Compound & Space group & Case & experiment & Method & Remark & Result \\
\hline
BaAl$_2$ZrO$_6$ & R32 & - & - & PBEsol & - & calculated band gap 3.07 eV \\
Dy$_2$CoGeSi$_3$ & Cmcm & - & - & PBE & - & formation energy -0.57 eV/atom \\
Sb$_2$SeTe$_2$ & - & sheet & - & PBE+D3(BJ) & doubtful & electron affinity 4.05 eV \\
WMoO$_6$ & Pmm2 & under biaxial strain of -2.4% in the (001) plane & - & PBE & - & longest distance from W to its first shell of neighbours 1.889 Å; strain normal to the (001) plane 4.467 % \\
moncheite (PtTe$_2$) & - & - & PtTe2 (layered 1T, P-3m1): band gap 0.5 eV (monolayer, scanning tunneling spectroscopy) & HSE03 & - & calculated band gap 0.00 eV \\
Hf$_3$NbO$_8$ & Amm2 & - & - & r²SCAN & doubtful: it includes the strain energy of another functional's geometry & formation energy -3.44 eV/atom \\
Sc$_2$In$_3$AlN$_6$ & Amm2 & +3% [010] uniaxial strain & - & revTPSS & - & calculated smallest direct gap 1.558 eV \\
Y2InGaO6 & P-6m2 & +2% uniaxial strain along [1-100], other dimensions held & - & PBEsol & - & calculated smallest direct gap 2.531 eV \\
Fe$_3$Co$_2$Ni & Cmmm & keeping the Fe$_3$Co$_2$Pd lattice & - & revPBE & - & density of states within about 0.2 eV of the Fermi level 0.990 states/eV per atom; spin polarisation near the Fermi level -69.65 %; largest spin moment on one atom 2.914 μB \\
PdHgPb$_4$ & I422 & - & - & PET-OMat-S (machine-learned potential) & without LO-TO splitting & highest zone-center phonon frequency 129 cm-1 \\
W$_2$HfVS$_8$ & Pmm2 & - & - & PBE & doubtful: it includes the strain energy of another functional's geometry & formation energy -0.87 eV/atom \\
NiFeF$_5$ & C2/c & - & - & r²SCAN & - & largest spin moment on one atom 4.270 μB \\
wurtzite SiGe & - & - & - & SCAN & - & volume 21.3 Å³/atom \\
KAlMo$_2$O$_8$ & P$\bar{3}$m1 & under biaxial strain of -1.2% in the (0001) plane & - & PET-OMat-S (machine-learned potential) & - & volume 16.4 Å³/atom \\
SnGe$_5$N$_8$ & Pm & - & - & r²SCAN & - & shortest distance from Sn to its first shell of neighbours 1.962 Å; longest distance from Sn to its first shell of neighbours 2.024 Å \\
OsSeTe & Pmn21 & - & - & PET-MAD-S 1.6 (machine-learned potential) & - & shear modulus (Hill average) 90.09 GPa; Young's modulus (Hill average) 218.4 GPa; Poisson's ratio (Hill average) 0.212; longitudinal speed of sound in a polycrystal 4.859 km/s; transverse speed of sound in a polycrystal 2.936 km/s; elastic Debye temperature 350.2 K \\
MnV$_2$O$_6$ & C2/m & - & - & LDA & - & volume 11.9 Å³/atom \\
δ-MoN & P6$_3$mc & under biaxial strain of +1.6% in the (0001) plane & unstrained MoN (P63mc): volume 10.01 Å³/atom (diffraction) & r²SCAN & - & volume 10.3 Å³/atom \\
Co3Sn2S2 & R-3m & - & saturation moment per atom 0.1286 μB (single crystal, 2 K, SQUID magnetometry) & optB88-vdW & - & net magnetic moment 0.14 μB/atom \\
B2 RuAl & - & -2.4% [110] uniaxial strain & - & PBEsol & - & lowest optical phonon at the zone centre (negative if imaginary) 307.7 cm⁻¹ \\
orthorhombic perovskite BaTiO$_3$ & - & under biaxial strain of +0.75% in the (010) plane & unstrained BaTiO3 (perovskite, P4mm): band gap 3.3 eV (approximate) & HSE06 & - & calculated band gap 3.46 eV \\
SnGeSi$_2$O$_8$ & Imm2 & - & - & PBEsol & - & bulk modulus 237 GPa \\
Cu$_2$Co$_2$AsSb & P4mm & - & - & PBE & - & lattice constant a 3.865 Å; lattice constant c 5.853 Å; density 8.389 g/cm³; mean distance to the nearest neighbour 2.478 Å; shortest distance from Cu to its first shell of neighbours 2.531 Å; longest distance from Cu to its first shell of neighbours 2.740 Å \\
TaNbAsSb & Imm2 & - & - & PET-OMAD-S (machine-learned potential) & - & formation energy -0.38 eV/atom \\